Simulation summary

According to DFT-r2SCAN, La2NbVO8 (space group No. 119) has a lattice thermal conductivity (κ_xx + κ_yy + κ_zz)/3 at room temperature of 5.619 W/(m K), a κ_L perpendicular to c at room temperature of 5.125 W/(m K), a lattice thermal conductivity parallel to c (300 K) of 6.608 W/(m K) and a directionally averaged lattice thermal conductivity at room temperature without isotope scattering of 5.622 W/(m K).
According to DFT-r2SCAN, LiHfIrSi (space group No. 216) has a lattice thermal conductivity (κ_xx + κ_yy + κ_zz)/3 at room temperature of 13.29 W/(m K) and a directionally averaged lattice thermal conductivity at room temperature without isotope scattering of 13.41 W/(m K).
Experimentally, BaTiO3 (P4mm) has a thermal conductivity of 6 W/(m K) (300 K), a thermal conductivity of 5.5 W/(m K) (in the basal plane, 300 K, steady state) and a thermal conductivity of 2.6 W/(m K) (single crystal, along c, 295 K, frequency-domain thermoreflectance). At the PET-OMAD-S (machine-learned potential) level, rhombohedral BaTiO3 (space group R3m) shows a lattice thermal conductivity (κ_xx + κ_yy + κ_zz)/3 at room temperature of 6.743 W/(m K), a κ_L perpendicular to c at room temperature of 7.020 W/(m K), a lattice thermal conductivity parallel to c (300 K) of 6.188 W/(m K) and a directionally averaged lattice thermal conductivity at room temperature without isotope scattering of 6.768 W/(m K).
At the DFT-r2SCAN level, Li2SnN2 (space group No. 164) shows a lattice thermal conductivity (κ_xx + κ_yy + κ_zz)/3 at room temperature of 12.06 W/(m K), a κ_L perpendicular to c at room temperature of 14.49 W/(m K), a lattice thermal conductivity parallel to c (300 K) of 7.213 W/(m K) and a directionally averaged lattice thermal conductivity at room temperature without isotope scattering of 12.48 W/(m K).
At the DFT-r2SCAN level, LiNbSO6 (space group R3) shows a lattice thermal conductivity (κ_xx + κ_yy + κ_zz)/3 at room temperature of 6.468 W/(m K), a κ_L perpendicular to c at room temperature of 6.505 W/(m K), a lattice thermal conductivity parallel to c (300 K) of 6.394 W/(m K) and a directionally averaged lattice thermal conductivity at room temperature without isotope scattering of 6.476 W/(m K).
According to PET-OMat-S (machine-learned potential), GaAl5P6 (space group No. 115) (at a pressure of 2 GPa) has a lattice thermal conductivity (κ_xx + κ_yy + κ_zz)/3 at room temperature of 45.25 W/(m K), a κ_L perpendicular to c at room temperature of 50.96 W/(m K), a lattice thermal conductivity parallel to c (300 K) of 33.82 W/(m K) and a directionally averaged lattice thermal conductivity at room temperature without isotope scattering of 45.84 W/(m K).
At the DFT-r2SCAN level, silicon diselenide (space group No. 122) shows a lattice thermal conductivity (κ_xx + κ_yy + κ_zz)/3 at room temperature of 6.784 W/(m K), a κ_L perpendicular to c at room temperature of 6.241 W/(m K), a lattice thermal conductivity parallel to c (300 K) of 7.870 W/(m K) and a directionally averaged lattice thermal conductivity at room temperature without isotope scattering of 7.122 W/(m K).
According to PET-OMAD-S (machine-learned potential), Cd2STe (space group R3m) has a lattice thermal conductivity (κ_xx + κ_yy + κ_zz)/3 at room temperature of 4.290 W/(m K), a κ_L perpendicular to c at room temperature of 4.403 W/(m K), a lattice thermal conductivity parallel to c (300 K) of 4.063 W/(m K) and a directionally averaged lattice thermal conductivity at room temperature without isotope scattering of 4.360 W/(m K).